Calculated properties

Fe7O8 (R-3m), -3% uniaxial strain along [0001]; PET-OMat-S (machine-learned potential) (remark: doubtful); E(ε) − E(0): 3.959 meV atom⁻¹; uniaxial stress σ (positive in tension): -4.056 GPa
Na2SiO3 (Cmc21), +2% biaxial strain in the (010) plane; HSE06@PBE; calculated minimum direct energy gap: 5.871 eV
Cd2ZnCl6 (P-3m1), +3% uniaxial strain along [11-20]; PBE (remark: doubtful); harmonic average of the effective mass of holes over crystal directions: 1.409 m₀
Li₂SbNbO₆ (Amm2); PBE; D_calc: 3.679 g/cm^3; nearest-neighbor distance averaged over all atoms: 1.915 Å; lattice parameter along the a axis: 5.695 Å; unit-cell edge length b: 6.738 Å; unit-cell parameter c: 7.634 Å; average of the 5 shortest interatomic distances from the Sb site: 1.979 Å
4H-zinc monosulfide, -2.25% equibiaxial strain in (0001); PBEsol (remark: without LO-TO splitting); highest optical phonon frequency at Γ: 349 cm^-1; vs observed: unstrained ZnS (F-43m): highest zone-centre phonon = 277 cm⁻¹ (Raman scattering at room temperature)
Hf2RuNiSi2 (R-3m); PET-OMat-S (machine-learned potential); mean atomic volume: 17.4 A^3/atom
Ag₅Co₃Ru₂ (P6̄m2); PBEsol; calculated band gap: 0.00 eV
Mo₄W₂TaTi (P4/mmm), +0.75% equibiaxial strain in (001); PBEsol; DOS within ~0.2 eV of E_F: 0.579 states/eV per atom; E(ε) − E(0): 2.390 meV atom⁻¹; half-trace of the in-plane stress tensor (compression negative): 3.659 GPa
BiSn₂Ni₃Cu (Cm); revTPSS (remark: doubtful: it includes the strain energy of another functional's geometry); E_f: -0.08 eV atom⁻¹
ordered Hf₀.₇₅Ti₀.₂₅Se₂ (C2/m); PBE+rVV10L (remark: doubtful: it includes the strain energy of another functional's geometry); E_f: -1.26 eV atom⁻¹
bismuth orthoniobate (BiNbO₄) (Cmmm); PBE; CBM effective mass: 0.52 m₀
WTaSe₄, two-dimensional (2D) nanosheet, in-plane ε_xx = ε_yy = +0.75%; PET-OMAD-S (machine-learned potential); E(ε) − E(0): 1.397 meV atom⁻¹; average in-plane stress (tensile positive): 0.912 N/m
CuNb₂ (P4/mmm), same cell size and shape as Ga₂Cu; PET-OMat-S (machine-learned potential); bulk modulus B: 201 GPa
Ga₃NPAs (P3m1), same cell size and shape as Al₃NPAs; PET-OMAD-S (machine-learned potential); G_VRH: 42.93 GPa; Hill Young's modulus E_H: 111.9 GPa; elastic stiffness c11: 151.3 GPa; elastic stiffness c12: 66.66 GPa; elastic stiffness c13: 55.24 GPa; elastic stiffness c33: 201.4 GPa
Ta₃WSTe₇ (Pm); r2SCAN+rVV10; E_f: -0.37 eV atom⁻¹
Cd3Se2Te (P63mc); PET-OMat-S (machine-learned potential); E_f: -0.56 eV atom⁻¹
calcium nitride fluoride (Ca₂NF) (P3̄m1); r2SCAN; E_f: -2.17 eV atom⁻¹
Cd₃Ni₄Si₃ (Pm), +0.8% equibiaxial strain in (100); PBEsol; lattice parameter along the a axis: 5.416 Å; unit-cell edge length b: 3.916 Å; unit-cell parameter c: 6.872 Å; D_calc: 7.476 g/cm^3; nearest-neighbor distance averaged over all atoms: 2.399 Å; shortest Cd nearest-neighbour distance: 2.611 Å
α-titanium; rev-vdW-DF2; DOS within ~0.2 eV of E_F: 1.085 states/eV per atom; mean Fermi speed: 2.736 10⁵ m/s; G_VRH: 42.05 GPa; Hill Young's modulus E_H: 112.8 GPa; elastic stiffness c11: 174.8 GPa; elastic stiffness c12: 93.93 GPa; vs observed: shear modulus = 44.8 GPa (99.0% Ti), Young's modulus = 120 GPa (hcp), C11 = 160 GPa (experimental value quoted from Landolt-Börnstein), C12 = 92 GPa (hcp, single crystal, 298 K)
rutile iron difluoride, same cell size and shape as MnF₂; r2SCAN+rVV10; highest spin magnetic moment among all atomic sites: 3.439 μ_B; vs observed: unstrained FeF2 (rutile, P42/mnm): ordered moment = 3.93 μB (single crystal, for Fe, high-energy nonresonant magnetic x-ray diffraction)
ordered LiTa₀.₅Nb₀.₅O₃ (C2), uniaxially strained by +3.6% along [010], zero transverse strain; HSE06@PBE; calculated band gap: 5.70 eV
bismuth tellurium iodide (BiTeI), two-dimensional (2D) nanosheet, in-plane ε_xx = ε_yy = +0.75%; PBE (remark: without LO-TO splitting); highest optical phonon frequency at Γ: 144 cm^-1
BaSrTi2O6 (Amm2), +2.4% biaxial strain in the (001) plane; rigid-ion Morse (force field) (remark: doubtful); E(ε) − E(0): 14.80 meV atom⁻¹; half-trace of the in-plane stress tensor (compression negative): 7.640 GPa
ReMo₂WS₈, two-dimensional (2D) nanosheet, in-plane ε_xx = ε_yy = +2.4%; PBE; vacuum work function: 4.44 eV
LiBiTi2O6 (P4/mmm); revPBE (remark: doubtful: it includes the strain energy of another functional's geometry); E_f: -2.35 eV atom⁻¹
Hf3Si3N8 (R-3m); PBEsol; mean atomic volume: 10.7 A^3/atom
tetragonal rutile vanadium(IV) oxide; PBEsol; mean atomic volume: 9.6 A^3/atom; vs observed: volume = 9.77 Å³/atom (diffraction)
Ca3GeAs (Pm-3m); PBE; DOS within ~0.2 eV of E_F: 0.937 states/eV per atom; G_VRH: 18.85 GPa; Hill Young's modulus E_H: 47.36 GPa; elastic stiffness c11: 78.32 GPa; elastic stiffness c12: 9.33 GPa; elastic stiffness c44: 12.28 GPa
ordered Ba₀.₅Ca₀.₅Al₄ (C2/m); PBE (remark: doubtful); DOS within ~0.2 eV of E_F: 0.291 states/eV per atom
Sc2InGaAl2N6 (C2), C2 order with 71% unlike pairs; PET-OMat-S (machine-learned potential); mean atomic volume: 10.5 A^3/atom
cubic trilithium bismuthide (Fm3̄m); PBEsol; mean atomic volume: 18.3 A^3/atom
PbGe2 (P-3m1); PET-OMAD-S (machine-learned potential); G_VRH: 20.16 GPa; Hill Young's modulus E_H: 52.76 GPa; elastic stiffness c11: 74.58 GPa; elastic stiffness c12: 32.77 GPa; elastic stiffness c13: 27.93 GPa; elastic stiffness c33: 87.29 GPa